GePb3SiC4Sn (space group P1)
functional: PET-OMAD-S (machine-learned potential)
ΔE_f: 0.94 eV atom⁻¹

Si (elemental silicon) (space group Pbam)
functional: DFT-PBEsol
remark: without LO-TO splitting
ω_max(Γ): 524 cm⁻¹
measured: Si (diamond cubic, Fd-3m): highest zone-centre phonon = 520 cm⁻¹ (single crystal, micro-Raman)

NaZnCdAlSe3S (space group P1)
functional: DFT-HSE06
polycrystalline transverse sound velocity: 2.064 km s⁻¹
Debye temperature from elastic wave velocities: 235.2 K

BCl3 (trichloroborane) (space group P63/m), at 3 GPa
functional: PBEsol+D3
lowest zone-center optical phonon frequency (negative if imaginary): 73.81 cm⁻¹

CaIrAg (space group Imma)
functional: DFT (LDA)
DOS near E_F (about ±0.2 eV): 0.821 states/eV per atom

MgHg2Zn5Te8 (space group P3m1)
functional: DFT-r2SCAN
ΔE_f: -0.51 eV atom⁻¹

CsVTe2 (space group C2/c)
functional: PET-OMat-S (machine-learned potential)
volume per atom: 41.9 Å^3/atom

InAlWO6 (space group P-31c)
functional: BEEF-vdW
ΔE_f: -2.24 eV atom⁻¹

MgHfRuPt (space group F-43m)
functional: DFT-HSE06
ΔE_f: -0.92 eV atom⁻¹

MgCd2Zn2Se5 (space group R3m), on the lattice of MgCd2Zn2S5
functional: DFT-HSE06
theoretical smallest valence-to-conduction band gap at the same k-point: 2.351 eV

Hf2MoIn (space group P4/mmm)
functional: PET-OMat-S (machine-learned potential)
ΔE_f: -0.22 eV atom⁻¹

LaRh2PtB (space group P4/mmm)
functional: PET-OMat-S (machine-learned potential)
volume per atom: 16.1 Å^3/atom

cubic barium difluoride (space group Fm-3m), -2% biaxial strain in the (001) plane
functional: DFT-PBEsol
lowest zone-center optical phonon frequency (negative if imaginary): 191.3 cm⁻¹
lattice thermal conductivity at 300 K, averaged over x, y and z: 8.753 W m⁻¹ K⁻¹
in-plane (⊥ c) lattice thermal conductivity at 300 K: 8.609 W m⁻¹ K⁻¹
c-axis lattice thermal conductivity at 300 K: 9.040 W m⁻¹ K⁻¹
isotopically pure lattice thermal conductivity κ_pure at 300 K, averaged over x, y and z: 8.780 W m⁻¹ K⁻¹
measured: unstrained BaF2 (Fm-3m): thermal conductivity = 11 W/(m K) (single crystal, 300 K), thermal conductivity = 0.109 W/(cm K) (single crystal, 305 K); unstrained BaF2 (cubic, Fm-3m): thermal conductivity = 11.7 W/(m K) (286 K)

Ir3Si2 (space group C2/m)
functional: vdW-DF3-opt2
DOS near E_F (about ±0.4 eV): 0.227 states/eV per atom

PbTiO3 (lead titanium oxide) (space group P21/m), -1.5% biaxial strain in the (100) plane
functional: DFT-HSE06
volume per atom: 15.3 Å^3/atom
measured: unstrained PbTiO3 (P4mm): volume = 12.66 Å³/atom (90 K, diffraction)

Na2ZnSiSe4 (space group I-4)
functional: DFT (LDA)
theoretical smallest valence-to-conduction band gap at the same k-point: 2.072 eV